Computed values

Experimentally, unstrained NbNO (P21/c) has a volume of 10.65 Å³/atom (diffraction). PBEsol predicts that baddeleyite-type NbNO (P2₁/c, no. 14) (+1% biaxial strain in the (010) plane) has a mean atomic volume of 10.7 Å^3/atom.